At the AM05 level, the (11-20) surface of Ga3AlPAs3 in P3m1 (4.0 Å film) shows an E_vac − E_VBM of 5.45 eV.
At the HISS level, a neutral vacant Pt site (VPt) (site 4 of 4) in Sc2Pt9Zn in P4/mmm, No. 123 (24 atoms per supercell) shows an electronic density of states near the Fermi level (within about 0.4 eV) of 0.489 states/eV per atom.
At the rev-vdW-DF2 level, the (010) facet of Sr2Ag2Ge in C2/c, No. 15 (thickness t = 8.9 Å) shows an electronic density of states near the Fermi level (within about 0.2 eV) of 0.450 states/eV per atom.
At the r2SCAN+rVV10 level, a Si substitutional on As (SiAs) (site 2 of 2) in alpha-diarsenic triselenide (substitution level 1/16) shows a ΔE_sub of 0.47 eV.
According to DFT (r2SCAN), neutral antisite Hf on the Ta sublattice (HfTa) in HfZrTaSi6 in P2, No. 3 (36 atoms per supercell) has an electronic density of states near the Fermi level (within about 0.4 eV) of 0.284 states/eV per atom.
According to DFT (r2SCAN), Ba4LiAg3Cu4As8 in I-42m has a mass density of 6.753 g cm⁻³, a mean nearest-neighbour distance of 2.736 Å, a unit-cell parameter a of 6.377 Å, a lattice parameter c of 20.96 Å, a mean interatomic distance between silver and its 4 nearest neighbouring atoms of 2.746 Å and a mean interatomic distance between lithium and its 4 nearest neighbouring atoms of 2.712 Å.
According to hybrid DFT (HSE06), the (100) facet of Cs2PtH4 in P42/mnm, No. 136 (thickness t = 15.2 Å) has an E_vac − E_VBM of 4.89 eV.
According to hybrid DFT (HSE06), the (11-20) facet of lanthanum scandium oxide in P-6m2, No. 187 (thickness t = 17.8 Å) has an E_vac − E_VBM of 5.75 eV.
At the r2SCAN+rVV10 level, neutral antisite Sc on the Mg sublattice (ScMg) (next to 8 Mg and 4 Sc) in Mg5Sc4 in I4/mmm, No. 139 (Sc-rich limit, 27-atom supercell) shows a formation enthalpy of 0.58 eV.
Measurements on CrN (Fm-3m) find an ordered moment of 2.4 μB (for Cr, in the orthorhombic phase below the Néel point, by neutron diffraction). According to HSE12, cubic chromium(III) nitride (remark: not the ground state) has a largest atomic spin magnetic moment of 2.839 μB.
According to r2SCAN-L, a neutral Rh vacancy in LaRuRhAs2 in I-4m2 (25-atom cell, from the pure elements) (remark: doubtful: it includes the strain energy of another functional's geometry) has a formation enthalpy of 0.64 eV.
According to PBEsol+DMFT, neutral antisite Nb on the Al sublattice (NbAl) in aluminum orthoniobate in P2/c, No. 13 (48 atoms per supercell) has a max. long-lived d moment (PM state) of 1.162 μB and a largest instantaneous d-electron local moment of 1.740 μB.
At the hybrid DFT (HSE06) level, an Ag substitutional on Mg (AgMg) in MgCd2HgSe4 in I-42m, No. 121 (substitution level 1/4) shows a computed widest DOS gap near the Fermi level EF of 1.191 eV and a computed E_gap (HOMO-LUMO) of 0.000 eV.
According to DFT (r2SCAN), a neutral vacant Hf site (VHf) (8-fold site) in Hf5In3 in P63/mcm, No. 193 (32 atoms per supercell) has an average outward relaxation of the first-neighbor shell around the defect of -0.119 Å and a maximum displacement of a host atom from its unrelaxed position of 0.132 Å.
According to hybrid DFT (HSE06), a neutral vacant W site (VW) (14-fold site) in WMo in R3, No. 146 (W-rich limit, 32-atom supercell) (remark: doubtful: it includes the strain energy of another functional's geometry) has a formation enthalpy of 4.16 eV.
At the vdW-DF3-opt2 level, a neutral Cd interstitial in Cd5ZnS6 in Pm (24-atom cell, from the pure elements) (remark: doubtful: it includes the strain energy of another functional's geometry) shows a formation enthalpy of 2.61 eV.